* YNb2Ga2 (I4/mmm): r2SCAN modulus of rigidity 28.9 GPa, modulus of elasticity 80.1 GPa, Poisson's ratio 0.38, crystallographic density D$_x$ 7.01 g/cm³, B 114 GPa, elastic anisotropy (universal index) 34
* AgVF$_5$ (C2/c): HSE06 theoretical smallest valence-to-conduction band separation at the same k-point 2.54 eV
* Mg$_2$Zn$_3$Ga (Cm): r2SCAN modulus of rigidity 31.6 GPa, modulus of elasticity 81.8 GPa, Poisson's ratio 0.30, crystallographic density D$_x$ 5.08 g/cm³, B 65.3 GPa, elastic anisotropy (universal index) 1.2
* ZrCuZn$_2$ (F$\bar{4}$3m): r2SCAN mean Bader effective charge Q$_B$ of Zr 1.41 e, mean Bader effective charge Q$_B$ of Cu -0.73 e, mean Bader effective charge Q$_B$ of Zn -0.34 e
* Mn$_2$TiTe$_4$ (C2/m): r2SCAN mean Bader effective charge Q$_B$ of Mn 0.98 e, mean Bader effective charge Q$_B$ of Ti 1.43 e, mean Bader effective charge Q$_B$ of Te -0.85 e
* Rb$_2$NaBr$_3$ (C2/c): r²SCAN+rVV10 average atomic basin volume of rubidium from Bader analysis 28.7 Å³, average atomic basin volume of sodium from Bader analysis 10.9 Å³, average atomic basin volume of bromine from Bader analysis 47.5 Å³
* C$_2$H$_6$O$_2$N$_4$ (P2$_1$/c): r²SCAN+rVV10 atomic volume 7.8 Å^3/atom [measured: volume 8.43 Å³/atom (296 K, diffraction)]
* MgMnAu$_2$ (Fm$\bar{3}$m): r2SCAN magnetic moment per atom 1.08 μB per atom